Simulation summary

γ-TeO₂ in P2₁2₁2₁
functional: MACE-MPA-0 (machine-learned potential)
mean atomic volume: 17 Å³ per atom
measured: volume = 15.23 Å³/atom (diffraction)

CsRbPuO₂Br₄ in Cm
functional: DFT-PBEsol
mean atomic volume: 31 Å³ per atom

AlIn₂Ga₃As₂Sb₄ in C222
functional: HSE12s
mean atomic volume: 23 Å³ per atom

Mn₃CuO₄ in Fmmm
functional: SevenNet-l3i5 (machine-learned potential)
mean atomic volume: 13 Å³ per atom

TiV₄Mo in Cmmm
functional: DFT-HSE06
mean atomic volume: 14 Å³ per atom

ordered Zr₀.₆Ti₀.₄N in Immm
functional: PET-MAD-S 1.6 (machine-learned potential)
mean atomic volume: 11 Å³ per atom

Sc₃Rh in Pnma
functional: DFT-PBEsol
mean atomic volume: 21 Å³ per atom

Ba3Ag7In2 in R-3m
functional: DFT-PBEsol
mean atomic volume: 24 Å³ per atom

Cs3Rb2AuBi2 in R-3m
functional: DFT-r2SCAN
mean atomic volume: 45 Å³ per atom

Ba3Pd7In2 in C2/m
functional: DFT-PBEsol
remark: doubtful: it relaxed to a cell whose proportions differ from the given one's by over 8%
mean atomic volume: 21 Å³ per atom

HCdOF in Pmn2₁
functional: DFT-PBEsol
mean atomic volume: 11 Å³ per atom

Ti₂Co₃Al in Cmmm
functional: DFT-r2SCAN
mean atomic volume: 13 Å³ per atom